When Co₃Si (Fm3̄m, cubic) (NSP calculation) is calculated with r²SCAN, the volume is 10.2 Å³/atom.

We ran r²SCAN on Sm₃Y₂Pt₂Pb (Cmcm, orthorhombic) and found that its volume is 26.8 Å³/atom.

When Zn₄PdO₆ (C2/m, monoclinic) is calculated with HSE06, the volume is 10.8 Å³/atom.

We ran r2SCAN+rVV10 on Ag₂MgSiTe₄ (I4̄, tetragonal) and found that its volume is 30.7 Å³/atom.

We ran HSE06 on tin sesquioxide (Sn₂O₃) (R3̄, rhombohedral) and found that its volume is 18.9 Å³/atom.

When RhIrCu₂ (P4/nmm, tetragonal) is calculated with r²SCAN, the volume is 12.7 Å³/atom.

We ran r²SCAN on Hf2CoPb (P4/nmm) and found that its volume is 21.1 Å³/atom.

When AuZn₃ (Pm3̄n, cubic) is calculated with r²SCAN, the volume is 15.1 Å³/atom. Experiment gives it a volume of 15.43 Å³/atom (diffraction).

When Cs₃Mg₃CH₃Br₈ (Ama2, orthorhombic) is calculated with r2SCAN+rVV10, the volume is 26.2 Å³/atom.

We ran r2SCAN+rVV10 on MnGeO4 (Pbcn) and found that its volume is 9.1 Å³/atom.

We ran r²SCAN on YbAgSn (P6̄m2, hexagonal) and found that its volume is 23.8 Å³/atom. Measurements on it find a volume of 24.03 Å³/atom (diffraction).

When Cs2Li2SeS (C2/m) is calculated with HSE06, the volume is 33.7 Å³/atom.

When Ge₂TeSe (R3̄m, rhombohedral) is calculated with r2SCAN+rVV10, the volume is 24.0 Å³/atom.

When Ti18S19 (Cm) is calculated with r²SCAN, the volume is 15.1 Å³/atom.

We ran r²SCAN on Zr₇Ni₄As₈ (Pm, monoclinic) and found that its volume is 18.2 Å³/atom.

We ran r²SCAN on RaAg₂GeS₄ (I222, orthorhombic) and found that its volume is 24.9 Å³/atom.

When Ti2Be2C3 (R-3m) is calculated with r²SCAN, the volume is 8.7 Å³/atom.

When Si₉P₄S₁₂ (I4̄3m, cubic) is calculated with r²SCAN, the volume is 23.5 Å³/atom.

We ran r²SCAN on Sc₂CuAgSn₂ (P4̄m2, tetragonal) and found that its volume is 21.3 Å³/atom.

When Lu₉Zr₁₀N₂₀ (R3̄m, rhombohedral) is calculated with r²SCAN, the volume is 12.7 Å³/atom.

When gamma-Nb₄N₃ is calculated with r²SCAN, the volume is 11.9 Å³/atom.

We ran r²SCAN on Sr-hardystonite (strontium zinc silicate) and found that its volume is 13.8 Å³/atom.

We ran r2SCANh on BiTa7V7ReO40 (P1) and found that its volume is 16.1 Å³/atom.

We ran r²SCAN on Cs₃Cu₂Cl₅ (Pnma, orthorhombic) and found that its volume is 32.1 Å³/atom. When Cs3Cu2Cl5 (Pnma) is measured, the volume is 31.67 Å³/atom (diffraction).